YIr2Si2 (space group I4/mmm), (100) surface, 6.0 Å film; DFT (r2SCAN); work function: 4.45 eV
Ge2BiGaTe5 (space group P3m1), Br substituting for Te (site 4 of 5), 20% Br; r2SCAN+rVV10; density of states within about 0.4 eV of the Fermi level: 0.269 states/eV per atom
KF (space group Fm-3m); DFT-PBEsol; computed smallest direct gap: 6.170 eV; vs experiment: band gap 11.0 eV
AsScSe2Te (space group R3m), 2D sheet, 3 layers; PBE+D3(BJ); computed band gap: 0.00 eV
ClHNa2 (11-20) (space group R-3m), 7.4 Å film; DFT-PBEsol; electron affinity: 1.46 eV
AlCo3Fe2 (space group P4/mmm); DFT (r2SCAN); net moment: 1.69 μB/atom
tetragonal hafnium dioxide (100), 5.4 Å film; DFT-PBEsol; surface energy: 1.90 J/m2
TaTe4W (space group P-6m2), Sb atom occupying a Te lattice site (next to 3 W), 1 in 16; DFT (LDA) (remark: doubtful: the average over energy may be far from the value at the Fermi level itself, and can even change the other way); density of states within about 0.4 eV of the Fermi level: 0.521 states/eV per atom
CGe3Si6Sn2 (space group Cm); DFT-PBEsol (remark: doubtful: it includes the strain energy of another functional's geometry); energy of formation: 0.25 eV/atom
HfO4V (100) (space group P2_1), 4.8 Å film; DFT (r2SCAN) (remark: doubtful: it includes the strain energy of another functional's geometry); surface energy: 1.27 J/m2
Pb3SSe4Sn2 (space group R3m); MACE-MPA-0 (machine-learned potential); energy of formation: -0.51 eV/atom
GaNbO4 (gallium orthoniobate) (space group I-4m2); DFT (r2SCAN); volume: 12.1 Å³/atom; vs experiment: GaNbO4 (C2): volume 12.59 Å³/atom (diffraction)